With SevenNet-0 (machine-learned potential), we obtain for Fe3Pd3Pt2 (Pmmm) (remark: without LO-TO splitting) a highest zone-center phonon frequency of 211 cm⁻¹.
With PET-OMat-S (machine-learned potential), we obtain for Ge2 Pd4 Si2 Ti2 Zr1 (Immm) (remark: without LO-TO splitting) a highest zone-center phonon frequency of 377 cm⁻¹.
Calculations on Pd1 S1 Sr1 (I4$_{1}$md) with PET-OMat-S (machine-learned potential) (remark: without LO-TO splitting) yield a highest zone-center phonon frequency of 267 cm⁻¹.
Calculations on Al4 Co1 Fe1 O8 (F$\bar{4}$3m) with GGA-PBEsol (remark: not the ground state; without LO-TO splitting) yield a highest zone-center phonon frequency of 750 cm⁻¹.
Calculations on Cs2Li2NiPdSe4 (Pmm2) with GGA-PBEsol (remark: without LO-TO splitting) yield a highest zone-center phonon frequency of 365 cm⁻¹.
With GGA-PBEsol, we obtain for Al2 In1 O6 Sc1 (P$\bar{3}$m1) (remark: without LO-TO splitting) a highest zone-center phonon frequency of 774 cm⁻¹.
Calculations on Al4 Rh1 Sc1 Sn1 (P4/mmm) with PET-OMat-S (machine-learned potential) (remark: without LO-TO splitting) yield a highest zone-center phonon frequency of 367 cm⁻¹.
Calculations on N8 Si3 Zr3 (R3) with PET-OMat-S (machine-learned potential) (remark: without LO-TO splitting) yield a highest zone-center phonon frequency of 890 cm⁻¹.
Calculations on CoNi3 (I4/mmm) with r²SCAN (remark: without LO-TO splitting) yield a highest zone-center phonon frequency of 280 cm⁻¹.
With GGA-PBEsol, we obtain for Ca1 N2 Sn1 (P4/nmm) (remark: without LO-TO splitting) a highest zone-center phonon frequency of 710 cm⁻¹.
Calculations on C1 O2 (P4$_{2}$/mnm) (P = 2 GPa) with r2SCAN+rVV10 (remark: without LO-TO splitting) yield a highest zone-center phonon frequency of 2369 cm⁻¹. Experiment gives C1 O2 (alpha-C1 O2 (cubic), Pa-3) a highest zone-centre phonon of 2344 cm⁻¹ (film, 65 K, infrared transmission spectroscopy).
Calculations on Bi1 Ga1 Te3 (R3m) with PET-OMAD-S (machine-learned potential) (remark: without LO-TO splitting) yield a highest zone-center phonon frequency of 138 cm⁻¹.
With GGA-PBEsol, we obtain for Al4 Cu1 Rh3 (P4/mmm) (remark: without LO-TO splitting) a highest zone-center phonon frequency of 398 cm⁻¹.
Calculations on hexagonal K3Bi (P63/mmc) (at 1 GPa) with r²SCAN (remark: without LO-TO splitting) yield a highest zone-center phonon frequency of 139 cm⁻¹.
Calculations on Ir2Pt2Ni3Al7 (P4/mmm) with MACE-MPA-0 (machine-learned potential) (remark: without LO-TO splitting) yield a highest zone-center phonon frequency of 367 cm⁻¹.
With GGA-PBEsol, we obtain for Co3 Ge4 La2 Ru1 (P$\bar{4}$m2) (remark: without LO-TO splitting) a highest zone-center phonon frequency of 306 cm⁻¹.
Calculations on Ca1 Co3 Ge3 O12 Si1 (R$\bar{3}$) with PET-OMat-S (machine-learned potential) (remark: without LO-TO splitting) yield a highest zone-center phonon frequency of 701 cm⁻¹.
Calculations on H8 Si1 (I$\bar{4}$m2) (P = 0.5 GPa) with vdW-DF-C09 (remark: without LO-TO splitting) yield a highest zone-center phonon frequency of 4091 cm⁻¹.
With PET-OMat-S (machine-learned potential), we obtain for Co3 Rh5 (P4/mmm) (remark: without LO-TO splitting) a highest zone-center phonon frequency of 245 cm⁻¹.
With PET-OMat-S (machine-learned potential), we obtain for Co1 Pt1 Ru1 V1 (Pmmm) (remark: without LO-TO splitting) a highest zone-center phonon frequency of 235 cm⁻¹.
With GGA-PBEsol, we obtain for Cu1 Sb1 Sn1 (F$\bar{4}$3m) (remark: without LO-TO splitting) a highest zone-center phonon frequency of 117 cm⁻¹.
Calculations on F6 Os1 Pb1 (R$\bar{3}$m) with SevenNet-0 (machine-learned potential) (remark: without LO-TO splitting) yield a highest zone-center phonon frequency of 568 cm⁻¹.
Calculations on Ni1 Pd1 S4 Sr2 (C2/m) with PET-OMat-S (machine-learned potential) (remark: without LO-TO splitting) yield a highest zone-center phonon frequency of 345 cm⁻¹.
With HSE06, we obtain for Mo1 Pb2 Ti3 (Cmmm) (remark: without LO-TO splitting) a highest zone-center phonon frequency of 286 cm⁻¹.
With r²SCAN, we obtain for As4 Si3 (P$\bar{4}$3m) (-1.5% [111] uniaxial strain) (remark: without LO-TO splitting) a highest zone-center phonon frequency of 436 cm⁻¹.
Calculations on Ta1 Ti1 W2 (Fm$\bar{3}$m) with PET-MAD-S 1.6 (machine-learned potential) (remark: without LO-TO splitting) yield a highest zone-center phonon frequency of 240 cm⁻¹.
With PET-MAD-S 1.6 (machine-learned potential), we obtain for Ag2 Br4 Zn1 (Aem2) (remark: without LO-TO splitting) a highest zone-center phonon frequency of 236 cm⁻¹.
With GGA-PBEsol, we obtain for Al1 As1 Ga1 Sb1 (P2/m) (remark: without LO-TO splitting) a highest zone-center phonon frequency of 364 cm⁻¹.
Calculations on La2YAg3O6 (C2/m) with SevenNet-l3i5 (machine-learned potential) (remark: without LO-TO splitting) yield a highest zone-center phonon frequency of 577 cm⁻¹.
Calculations on Ba2Ni3PtP8 (P-4m2) with SevenNet-l3i5 (machine-learned potential) (remark: without LO-TO splitting) yield a highest zone-center phonon frequency of 423 cm⁻¹.
Calculations on ZnAlNSe (R3m) with GGA-PBEsol (remark: without LO-TO splitting) yield a highest zone-center phonon frequency of 522 cm⁻¹.
With SevenNet-l3i5 (machine-learned potential), we obtain for F6 K1 Sb1 (R$\bar{3}$) (at the lattice parameters of KUF$_{6}$) (remark: without LO-TO splitting) a highest zone-center phonon frequency of 607 cm⁻¹.